Computed values

At the r²SCAN level, hexagonal Y5Ge3 (#193) shows a calculated bandgap energy of 0.00 eV. Experiment gives it a band gap of 0 eV (metallic, no gap).
At the HSE level, orthorhombic lithium hydrosulfide (#40) shows a calculated bandgap energy of 4.57 eV.
At the GW (G₀W₀@r2SCAN) level, K2Ca3Si3O10 (P-1) shows a calculated bandgap energy of 7.16 eV.
At the r²SCAN level, ScPd2Be3 (P6/mmm) shows a calculated bandgap energy of 0.00 eV.
According to G0W0 with spin-orbit coupling, rhombohedral InGaS3 (#160) has a calculated bandgap energy of 2.61 eV. As measured, InGaS3 (P61) has a band gap of 2.73 eV (imaging spectroscopic ellipsometry).
At the HSE level, delafossite LaCuO2 (#166) shows a calculated bandgap energy of 3.87 eV.
According to HSE, hexagonal Sc2NbVN4 (#187) has a calculated bandgap energy of 0.15 eV.
According to r²SCAN, β-LiPb (#221) has a calculated bandgap energy of 0.00 eV.
According to DD-r2SCANH with spin-orbit coupling, triclinic NaTlB2S6 (#1) has a calculated bandgap energy of 3.38 eV.
According to HSE, monoclinic InBrF2 (#12) has a calculated bandgap energy of 3.99 eV.
At the r2SCAN+rVV10 level, monoclinic CsTlF3 (#12) shows a calculated bandgap energy of 2.67 eV.
At the HSE level, tetragonal titanium nitride fluoride (#129) shows a calculated bandgap energy of 2.54 eV.